| Formula | Space group | Case | Functional | Remark | Result | expt. |
|---|---|---|---|---|---|---|
| Mn3Sn | P63/mmc | - | DFT-LDA | - | density of states within about 0.4 eV of the Fermi level 1.268 states/eV per atom; spin polarisation near the Fermi level 19.48 %; largest spin moment on one atom 1.829 μB | ordered moment 3 μB (for Mn, by neutron diffraction) |
| Li₂WF₆ | No. 162 | neutral H interstitial (Hᵢ), 27-atom cell | GGA-PBEsol | doubtful: the average over energy may be far from the value at the Fermi level itself, and can even change the other way | density of states within about 0.4 eV of the Fermi level 0.868 states/eV per atom | - |
| In2GaTe2Se | I4mm | - | HSEsol | - | density of states within about 0.4 eV of the Fermi level 0.386 states/eV per atom | - |
| SnGe6Si | Cm | neutral Ge vacancy (site 10 of 12), 48-atom cell | DFT-LDA | - | density of states within about 0.4 eV of the Fermi level 0.137 states/eV per atom | - |
| Rh₂Pd | No. 164 | Au substitutional on Pd (Au(Pd)), 1 in 9 | TM | - | density of states within about 0.4 eV of the Fermi level 1.572 states/eV per atom | - |
| LaMn2GeSi | I4mm | - | r2SCAN+rVV10 | - | density of states within about 0.4 eV of the Fermi level 0.719 states/eV per atom; spin polarisation near the Fermi level -12.97 %; largest spin moment on one atom 3.420 μB | - |
| Ti₂CoCu | No. 225 | - | r²SCAN | - | density of states within about 0.4 eV of the Fermi level 1.085 states/eV per atom | - |
| InAu₃Sn₃ | No. 148 | - | SCAN+rVV10 | - | density of states within about 0.4 eV of the Fermi level 0.401 states/eV per atom | - |
| Mn₂Au₃Al | No. 99 | Cd substitutional on Au (Cd(Au)) (next to 4 Al, 1 Au and 5 Mn), 1 in 12 | r2SCAN+rVV10 | - | density of states within about 0.4 eV of the Fermi level 0.330 states/eV per atom; spin polarisation near the Fermi level -13.92 %; net spin moment of the cell 34.67 μB; largest spin moment on one atom 4.287 μB | - |
| ordered Ba₀.₁₂₅Ca₀.₃₇₅Sr₀.₅Cd | No. 160 | - | HSE | doubtful | density of states within about 0.4 eV of the Fermi level 0.678 states/eV per atom | - |
| CrSnO₂ | No. 194 | - | r2SCAN+rVV10 | doubtful | density of states within about 0.4 eV of the Fermi level 0.126 states/eV per atom | - |
| L12 Ni₃Fe | No. 221 | Mo substitutional on Fe (Mo(Fe)), 1 in 8 | AM05 | - | density of states within about 0.4 eV of the Fermi level 0.936 states/eV per atom; spin polarisation near the Fermi level -49.97 %; net spin moment of the cell 33.93 μB; largest spin moment on one atom 2.971 μB | - |
| Sc₃NiZn₂ | No. 12 | Fe substitutional on Ni (Fe(Ni)), 1 in 4 | r2SCAN+rVV10 | - | density of states within about 0.4 eV of the Fermi level 0.649 states/eV per atom | - |
| Ir₂RhGa₄ | No. 139 | neutral Rh-on-Ir antisite defect (Rh(Ir)), 28-atom cell | r2SCAN+SOC | - | density of states within about 0.4 eV of the Fermi level 0.403 states/eV per atom | - |
| Fe₂CoNi₅ | No. 55 | neutral Ni vacancy (V(Ni)) (site 2 of 3), 32-atom cell | SOGGA | - | density of states within about 0.4 eV of the Fermi level 0.859 states/eV per atom; spin polarisation near the Fermi level -53.82 %; net spin moment of the cell 40.86 μB; largest spin moment on one atom 2.873 μB | - |
| La₃Cu₄Al₄ | No. 121 | Au substitutional on Cu (Au(Cu)), 1 in 12 | r²SCAN | - | density of states within about 0.4 eV of the Fermi level 0.524 states/eV per atom | - |
| nickel arsenic sulfide (NiAsS) | No. 198 | neutral Ni vacancy (V(Ni)), 24-atom cell | r²SCAN | - | density of states within about 0.4 eV of the Fermi level 0.392 states/eV per atom | - |
| LaAg₆Al₂ | No. 123 | Sn substitutional on Al (Sn(Al)), 1 in 8 | r2SCAN+SOC | - | density of states within about 0.4 eV of the Fermi level 0.386 states/eV per atom | - |
| RhCo₂NiAg₂ | No. 1 | - | HSE12s | - | density of states within about 0.4 eV of the Fermi level 0.309 states/eV per atom; spin polarisation near the Fermi level -22.67 % | - |
| Ta₄CuGa | No. 124 | - | r2SCAN+SOC | - | density of states within about 0.4 eV of the Fermi level 0.695 states/eV per atom | - |
| MoIr2Rh | Cmcm | Ni substituting for Rh, 1 in 8 | r²SCAN | - | density of states within about 0.4 eV of the Fermi level 0.705 states/eV per atom | - |
| Y2Pt3AlGe4 | P-4m2 | - | HSE12 | - | density of states within about 0.4 eV of the Fermi level 0.180 states/eV per atom | - |
| YCu4Ga8 | C2/m | Co substituting for Cu, 1 in 8 | HSE | - | density of states within about 0.4 eV of the Fermi level 0.237 states/eV per atom | - |
| BaIrNiZn | No. 160 | Mg substitutional on Zn (Mg(Zn)), 1 in 8 | DFT-LDA | - | density of states within about 0.4 eV of the Fermi level 0.750 states/eV per atom | - |
| Zr₂Ta₂MoC₅ | No. 44 | Ge substitutional on C (Ge(C)) (site 2 of 5), 1 in 15 | HSE | - | density of states within about 0.4 eV of the Fermi level 0.213 states/eV per atom | - |
| Nb₅Te₄ | No. 87 | Cd substitutional on Nb (Cd(Nb)) (12-fold site), 1 in 15 | GGA-PBEsol | - | density of states within about 0.4 eV of the Fermi level 0.682 states/eV per atom | - |
| ScAgZn₂ | No. 216 | - | GGA-PBEsol | - | density of states within about 0.4 eV of the Fermi level 0.412 states/eV per atom | - |
| Au₃InGaSb | No. 11 | - | HSE | - | density of states within about 0.4 eV of the Fermi level 0.310 states/eV per atom | - |
| Fe₆CoPd₃Ni₂ | No. 99 | - | rev-vdW-DF2 | - | density of states within about 0.4 eV of the Fermi level 0.896 states/eV per atom; spin polarisation near the Fermi level -55.10 %; largest spin moment on one atom 2.814 μB | - |
| ScNi₄Ga | No. 65 | - | r2SCAN+rVV10 | - | density of states within about 0.4 eV of the Fermi level 0.649 states/eV per atom | - |
| La₂RuNi₃Si₄ | No. 115 | Pd substitutional on Ru (Pd(Ru)), 1 in 4 | HSE | - | density of states within about 0.4 eV of the Fermi level 0.379 states/eV per atom | - |
| MnZnGa₂ | No. 123 | Fe substitutional on Mn (Fe(Mn)), 1 in 8 | HSEsol | - | density of states within about 0.4 eV of the Fermi level 0.212 states/eV per atom; spin polarisation near the Fermi level 2.80 %; net spin moment of the cell 0.844 μB; largest spin moment on one atom 4.043 μB | - |